DFT results

AlBP$_2$ in #115 was studied in PBE, where its frequency of the lowest Γ-point optical mode (negative values denote imaginary frequencies) equals 195.5 cm-1.

aluminum nitride in #205 was studied in LDA, where its conduction-band effective mass equals 0.25 m_e.

Within HSE06@PBE, ordered Si$_{0.5}$Ge$_{0.5}$ in #119 (+3% [110] uniaxial strain) is found to have a calculated lowest direct bandgap of 0.931 eV.

Within GW (G0W0@PBE), half-Heusler TiPtSn in #216 ((001)-plane biaxial strain: -3%) is found to have a calculated bandgap energy of 0.98 eV.

Within PBEsol, SrBiSbO$_6$ in #149 is found to have an atomic volume of 15.3 Å3/atom.

Within PBE, Pt2Mo-type MoNi2 in Immm is found to have an atomic volume of 12.3 Å3/atom.

Within HSE06@PBE, ordered W$_{0.5}$Mo$_{0.5}$S$_2$ in #164 ((0001)-plane biaxial strain: +1%) is found to have a calculated bandgap energy of 1.26 eV. When unstrained W0.5Mo0.5S2 (alloy, P63/mmc) is measured, the band gap is 1.4 eV (photoluminescence at ambient conditions).

Mg$_5$Sn$_2$O$_7$ in #12 (fixed Mg$_5$Zn$_2$O$_7$ cell) was studied in PBE+D3(BJ), where its directional harmonic mean hole mass ⟨1/m$_h$*⟩⁻¹ equals 0.533 m_e.

NaLi$_3$C$_2$O$_6$ in #12 (at a pressure of 4 GPa) was studied in PBE+D3, where its conduction-band effective mass equals 1.54 m_e.

Within LDA, FeCoNi in #156 (-2% [0001] uniaxial strain) is found to have a net magnetic moment μ of 1.31 μ_B/atom. Experimentally, unstrained Fe0.3333Co0.3333Ni0.3333 (alloy, Fm-3m) has a saturation moment per atom of 1.7 μB (5 K, SQUID magnetometry).

AgNbO3 in Pm-3m (on the lattice of NaNbO3) was studied in r²SCAN, where its directional harmonic mean hole mass ⟨1/m$_h$*⟩⁻¹ equals 1.569 m_e.

Within PBEsol+U+D3(BJ), MgSnO$_2$ in #99 (at a pressure of 2 GPa) is found to have an atomic volume of 15.1 Å3/atom.

Within PBE, B2 rhodium aluminide (at a pressure of 15 GPa) is found to have an electronic density of states near the Fermi level (within about 0.2 eV) of 0.232 states/eV per atom and a Fermi velocity averaged over the Fermi surface of 6.257 10⁵ m/s.

FeCo$_2$ in #187 ((0001)-plane biaxial strain: +2.4%) was studied in WC, where its electronic density of states near the Fermi level (within about 0.2 eV) equals 1.619 states/eV per atom, its spin polarisation in the vicinity of the Fermi level equals -2.98 % and its highest spin magnetic moment among all atomic sites equals 2.002 μB.

Within PBEsol, α-quartz silica is found to have a static k value of 4.7. Measurements on it find a static permittivity of 4.3 (quartz, 293 K).

Within PBEsol, NiCu3 in Cmmm (+2.4% biaxial strain in the (100) plane, other dimensions held) is found to have an electronic density of states near the Fermi level (within about 0.2 eV) of 0.513 states/eV per atom, a Fermi velocity averaged over the Fermi surface of 4.911 10⁵ m/s, an E$_{strain}$ of 14.56 meV per atom and an average in-plane stress (σ$_{xx}$ + σ$_{yy}$)/2 (tensile > 0) of 8.719 GPa.